tetragonal WIrGe3 in P-4c2, no. 116
functional: r2SCAN+rVV10
shear modulus: 77 GPa
Young's modulus: 201 GPa

orthorhombic MgZn2P2 in Fdd2, no. 43
functional: r2SCAN+rVV10
theoretical least direct gap: 0.46 eV

KGeSb in R3m
functional: r2SCAN+rVV10
volume: 32 Å³/atom

orthorhombic barium diselenide in Cmce, no. 64
functional: HSE06+D3
volume: 33 Å³/atom
experimental value: BaSe2 (C2/c): volume = 33.10 Å³/atom (diffraction)

tetragonal LaYB4C4 in P4/mbm, no. 127
functional: r²SCAN
volume: 11 Å³/atom

monoclinic In3S4 in C2/m, no. 12, spin-orbit: if heavy
functional: linear response in r2SCAN
electron-phonon coupling λ: 0.64

tetragonal Eu2AgInAs2H2 in P-4m2, no. 115
functional: HSE06
theoretical least direct gap: 0.65 eV

cubic Y6Al2CH(111) slab in Fm-3m, no. 225
functional: r²SCAN
surface energy: 1.0 J/m2

tetragonal GdAu3O6 in I41/a, no. 88
functional: HSE06
theoretical band gap: 2.9 eV

rhombohedral PbSb2Te in R3m, no. 160
functional: r2SCAN+rVV10
shear modulus: 22 GPa
Young's modulus: 55 GPa

orthorhombic MoRuB in Pmma, no. 51
functional: r²SCAN
density: 10.00 g/cm³
cohesive energy: 6.33 eV/atom
states at Fermi level: 0.558 per eV per atom

rock-salt LuTe in Fm-3m
functional: r²SCAN
density: 9.21 g/cm³
energy above competing phases: 89 meV/atom
cohesive energy: 4.53 eV/atom
states at Fermi level: 0.54 per eV per atom

triclinic (BF3)(SOF2)(CF4)2(1-11) slab in P1, no. 1
functional: r2SCAN+D4
surface energy: 0.1 J/m2

Nb5SiSb2 in I4/mcm
functional: r2SCAN+rVV10
volume: 18 Å³/atom

monoclinic zinc indium sulfide in P2/m, no. 10
functional: HSE06
formation energy: -0.8 eV/atom

monoclinic ScAsS3 in P21/m, no. 11
functional: HSE06
theoretical band gap: 1.4 eV

orthorhombic ZnFe2O3 in F222, no. 22
functional: r2SCAN+U
bulk modulus: 126 GPa

CaBeO2 in P3121
functional: TASK
theoretical excess of the least direct gap over the band gap in TASK: 0.22 eV

calcite-type chromium borate
functional: r2SCAN, at 300 K with vibrations
volume at 300 K with vibrations by r2SCAN: 8.73 Å³ per atom
experimental value: volume = 8.59 Å³/atom (diffraction)

triclinic RbMo2O4 in P1, no. 1, temperature: 900, bands: hse06, carriers: electrons, doping: 19
functional: AMSET without the carriers' screening of phonons (r2SCAN's bands fitted to HSE06's, with spin-orbit coupling)
mobility of electrons at 900 K by AMSET: 1 cm²/(V s)
mobility of electrons at 900 K by AMSET along the second-best axis: 0.0 cm²/(V s)
share of polar phonons in the pure crystal's scattering of electrons at 900 K: 95 %
rate at which polar phonons scatter electrons in the pure crystal at 900 K: 787.0 per ps
mobility with 10¹⁹ electrons per cm³ at 900 K by AMSET: 1 cm²/(V s)
conductivity with 10¹⁹ electrons per cm³ at 900 K by AMSET: 2 S/cm

orthorhombic Hf2Nb9Tc in Pmma, no. 51
functional: r²SCAN
bulk modulus: 167 GPa

orthorhombic BeScAlTiO6 in Pna21, no. 33
functional: r²SCAN
shear modulus: 112 GPa
Young's modulus: 286 GPa

cubic Cu3WO6 in Ia-3, no. 206, temperature: 300
functional: Boltzmann equation in PET-MAD, on a structure that the potential relaxed and DFT didn't
mean lattice thermal conductivity at 300 K by the Boltzmann equation in a learned potential: 3.44 W/(m K)
lattice thermal conductivity in its best direction at 300 K by the Boltzmann equation in a learned potential: 3.44 W/(m K)
lattice thermal conductivity in its worst direction at 300 K by the Boltzmann equation in a learned potential: 3.44 W/(m K)
ratio of the best direction's lattice thermal conductivity to the worst's at 300 K by the Boltzmann equation in a learned potential: 1.00
mean lattice thermal conductivity with one isotope of each element at 300 K by the Boltzmann equation in a learned potential: 3.44 W/(m K)
mean width of the phonons, as a share of their frequency, at 300 K by the Boltzmann equation in a learned potential: 5.20 %

rhombohedral Ag7HgZrTa7O24 in R3, no. 146
functional: DD-r2SCANH with spin-orbit coupling
theoretical band gap: 3.6 eV